Simulation summary

Within GGA-PBEsol, KAg2PS4 (I-42m, no. 121) is found to have a calculated direct band gap of 1.682 eV.

Within vdW-DF, Sn2OH2 (C2/m, no. 12) (constrained to the Sn2OF2 lattice) is found to have a calculated direct band gap of 0.616 eV.

Within LDA, Ge2S3 (R-3, no. 148) (+2% axial strain in the [0001] direction) is found to have a calculated direct band gap of 0.462 eV.

Within r²SCAN, KNO2 (potassium nitrite) (Imm2, no. 44) is found to have a calculated direct band gap of 3.050 eV.

Within HSE, zinc gallate spinel (uniaxially strained by -1.5% along [111], zero transverse strain) is found to have a calculated direct band gap of 4.658 eV.

Within HSE, cubic spinel cadmium indate (under biaxial strain of -2.4% in the (111) plane) is found to have a calculated direct band gap of 2.687 eV, a strain energy of 13.10 meV/atom and an average in-plane stress (tensile positive) of -6.434 GPa.

Within PBE0, Na2Ba2BiSb (P-4m2, no. 115) is found to have a calculated direct band gap of 2.107 eV, a modulus of rigidity (Hill average) of 9.66 GPa, a VRH-averaged elastic modulus E of 25.33 GPa, a C11 of 34.51 GPa, a C12 of 18.98 GPa and a C13 of 13.40 GPa.

Within SCAN, KRhSe2 (R3m, no. 160) (under biaxial strain of -1.5% in the (0001) plane) is found to have a calculated direct band gap of 1.357 eV.

Within HSE, Mg2GeO4 (Fddd) is found to have a calculated direct band gap of 5.000 eV and a harmonic average of the effective mass of holes over crystal directions of 1.366 m_e. Experimentally, Mg2GeO4 (spinel, Fd-3m) has an optical gap of 5.1 eV (film, spectroscopic ellipsometry).

ordered Sc0.5In0.5N (P-4m2, no. 115) (-0.75% axial strain in the [001] direction) was studied in sX-LDA, where its calculated direct band gap equals 2.487 eV.

Within r2SCAN+rVV10, BiGaS3 (P21/m, no. 11) is found to have a calculated direct band gap of 1.937 eV.

Al4AsSb3 (P-4m2) (-1% uniaxial strain along [100]) was studied in TPSS, where its calculated direct band gap equals 0.964 eV.

Within M05, GeC (germanium carbide) (P63mc, no. 186) (constrained to the SiC lattice) is found to have a calculated direct band gap of 5.986 eV.

Within M06-SX, Rb2HgGeSe4 (I-42m, no. 121) (under biaxial strain of -1.5% in the (100) plane) is found to have a calculated direct band gap of 2.982 eV.

Within HSEsol, Ga2CS (I-42d) (-1.2% biaxial strain in the (100) plane) is found to have a calculated direct band gap of 2.337 eV.

Within HSE, GaAl5P5Sb (P3m1, no. 156) is found to have a calculated direct band gap of 0.921 eV.

Within RS-DDH, RbNaTl2BrCl3 (Pm, no. 6) is found to have a calculated direct band gap of 5.427 eV.

ordered In0.5Al0.5Bi (P-4m2, no. 115) (constrained to the InAlSb2 lattice) was studied in TASK (remark: doubtful: the gap is so narrow that the bands may be crossed or inverted), where its calculated direct band gap equals 0.071 eV.

Within HSE, CaFe2O4-type strontium indate (under biaxial strain of +0.8% in the (001) plane) is found to have a calculated direct band gap of 3.455 eV. In the lab, unstrained SrIn2O4 (orthorhombic, Pnma) shows a band gap of 3.67 eV (powder, diffuse reflectance).

RbNaMgCl4 (I4mm, no. 107) was studied in DD-r2SCANH, where its calculated direct band gap equals 8.359 eV.

Within r²SCAN, columbite-type tin dioxide (applied [010]–[100] shear of +3.6%) is found to have a calculated direct band gap of 2.080 eV. Experimentally, SnO2 (Pbcn) has a band gap of 3.74 eV (film, optical transmission).

MgCN2 (R-3m) (-1% biaxial strain in the (11-20) plane) was studied in LDA, where its calculated direct band gap equals 4.279 eV.

LaTaO4 (Cmc21) (+3% biaxial strain in the (100) plane) was studied in SG4, where its calculated direct band gap equals 3.749 eV.

Within HISS, rocksalt gallium nitride (+4.5% biaxial (110) strain at constant perpendicular cell length) is found to have a calculated direct band gap of 3.960 eV, a strain energy of 71.81 meV/atom and an average in-plane stress (tensile positive) of 25.36 GPa. Experimentally, unstrained GaN (P63mc) has a band gap of 3.44 eV (direct).

Within LDA, Cs2K2Cd2Te3Se (C2, no. 5) is found to have a calculated direct band gap of 0.667 eV.

L21 TiRu2Sn was studied in HSEsol, where its calculated direct band gap equals 0.701 eV.

Ca5B3O9F (Cm, no. 8) (+0.75% axial strain in the [010] direction) was studied in HSE, where its calculated direct band gap equals 6.045 eV.

Cd2AlBiO6 (R3, no. 146) was studied in HSE, where its calculated direct band gap equals 1.879 eV.

HfZr2PbO8 (I-42m, no. 121) (under 7.5 GPa pressure) was studied in r2SCANh, where its calculated direct band gap equals 3.595 eV.

Within r2SCANh, InAlO3 (P21/m, no. 11) is found to have a calculated direct band gap of 3.993 eV.

MgCdHgZnSe4 (Pm, no. 6) was studied in HSE, where its calculated direct band gap equals 1.575 eV.

AlGa2P2Sb (Cm) (-1% biaxial strain in the (100) plane) was studied in GW (G0W0@HSE06), where its calculated direct band gap equals 1.611 eV.